Calculated properties

Calculations on InGa2Al3Sb6 (space group P3m1) (-2% biaxial strain in the (11-20) plane) with PET-MAD-S 1.6+D3(BJ) (machine-learned potential) yield a volume of 29 Å³/atom. With r2SCAN+SOC, we obtain for Sn5Ge4Si (space group Imm2) (at 4 GPa) a volume of 27 Å³/atom. With DFT (PBEsol), we obtain for rhombohedral ordered Ga0.5Al0.5N (space group R3m, no. 160) a volume of 11 Å³/atom. With hybrid DFT (HSE06), we obtain for NiAu4Cu (space group P4/mmm) a volume of 15 Å³/atom. With PET-OMat-S (machine-learned potential), we obtain for tetragonal Cu2SrGeSi (space group I4mm, no. 107) a volume of 18 Å³/atom. With DFT (LDA), we obtain for trigonal TiSn2O4 (space group P-3m1, no. 164) a volume of 16 Å³/atom. Calculations on orthorhombic SnHgAg2S2Se2 (space group Fmm2, no. 42) ((001) plane strained biaxially by -1.2%) with rVV10 yield a volume of 27 Å³/atom. Calculations on tetragonal Ir2BaBAs (space group I4mm, no. 107) with DFT (r2SCAN) yield a volume of 19 Å³/atom. With rVV10, we obtain for monoclinic PtZrSTe3 (space group Pm, no. 6) a volume of 27 Å³/atom. Calculations on NbCoP (space group P-62m) with DFT (r2SCAN) yield a volume of 13 Å³/atom. Calculations on HfHgSe2 (space group P3m1) with DFT (r2SCAN) yield a volume of 30 Å³/atom. Calculations on monoclinic ZnAg2SiSe4 (space group Pc, no. 7) with DFT (r2SCAN) yield a volume of 24 Å³/atom. With hybrid DFT (HSE06), we obtain for rhombohedral NiPt2CoSi2 (space group R3m, no. 160) ((0001) plane strained biaxially by -0.75%) a volume of 13 Å³/atom. In experiments on Pd2Si (P-62m), the volume is 13.94 Å³/atom (diffraction). With PET-OMat-S (machine-learned potential), we obtain for Pd2Si (space group P4/nmm) a volume of 15 Å³/atom. In experiments on TaAl3 (I4/mmm), the volume is 15.75 Å³/atom (293 K, diffraction). Calculations on TaAl3 (space group Pm-3m) with HISS+SOC yield a volume of 16 Å³/atom. With mBEEF, we obtain for orthorhombic rhodium monophosphide (space group Cmcm, no. 63) a volume of 15 Å³/atom. With DFT (PBEsol), we obtain for trigonal InBNP (space group P3m1, no. 156) (under 7.5 GPa) a volume of 13 Å³/atom. Calculations on cubic GaY3C (space group Pm-3m, no. 221) with PET-OMat-S (machine-learned potential) yield a volume of 23 Å³/atom. Calculations on hexagonal Nb4GePN2 (space group P-6m2, no. 187) with DFT (PBEsol) yield a volume of 13 Å³/atom. Experimentally, unstrained VS (Pnma) has a volume of 14.11 Å³/atom (diffraction). With hybrid DFT (HSE06), we obtain for MnP-type vanadium(II) sulfide ((001) plane strained biaxially by +0.5%) a volume of 13 Å³/atom. Calculations on tetragonal Ni2PdPtSi2 (space group P4mm, no. 99) ([001] axis strained uniaxially by +0.8%) with DFT (LDA) yield a volume of 12 Å³/atom. Calculations on rhombohedral Ga7N2P2As3 (space group R3m, no. 160) ((0001) plane strained biaxially by -0.75%) with DFT (PBEsol) yield a volume of 18 Å³/atom. With DFT (LDA), we obtain for orthorhombic ordered Ge0.1Si0.9 (space group Imm2, no. 44) a volume of 20 Å³/atom. Calculations on Al2SnSe (space group I-42d) (+2% biaxial strain in the (110) plane) with TM yield a volume of 27 Å³/atom.